{"formula": "RbAlC2O6", "sg": "R-3", "xc": "GGA-PBEsol", "remark": "doubtful", "hole effective mass mh* harmonically averaged over directions [m0]": 3.905}
{"formula": "BaOCl", "sg": "C2/m", "xc": "rVV10", "Voigt–Reuss–Hill shear modulus [GPa]": 14.04, "isotropic Young's modulus in the Voigt–Reuss–Hill (VRH) scheme [GPa]": 37.39, "VRH Poisson's ratio": 0.331}
{"formula": "CoCu2In2", "sg": "P3m1", "case": "under 8 GPa", "xc": "GGA-PBEsol", "average volume per atom [Å³ per atom]": 15}
{"formula": "TiRh4Pt", "sg": "F-43m", "xc": "r2SCAN+rVV10", "remark": "doubtful: it includes the strain energy of another functional's geometry", "formation enthalpy [eV atom⁻¹]": -0.1}
{"formula": "scrutinyite-type tin(IV) oxide", "case": "+5.4% shear deformation between [010] and [100]", "xc": "DSH", "computed E_gap [eV]": 4.2, "observed": "SnO2 (Pbcn): band gap 3.74 eV (film, optical transmission)"}
{"formula": "K3EuBi2S6", "sg": "C2/m", "xc": "r²SCAN", "remark": "without LO-TO splitting", "highest-frequency Γ mode without LO–TO splitting [cm-1]": 246}
{"formula": "Al4NP3", "sg": "Amm2", "case": "(001) in-plane biaxial strain of +1.5%, no out-of-plane cell relaxation", "xc": "GGA-PBEsol", "energy relative to the unstrained structure [meV per atom]": 5.040, "mean in-plane normal stress in the tension-positive convention [GPa]": 3.034}
{"formula": "Ca4In", "sg": "I4/m", "xc": "GGA-PBEsol", "formation enthalpy [eV atom⁻¹]": -0.2}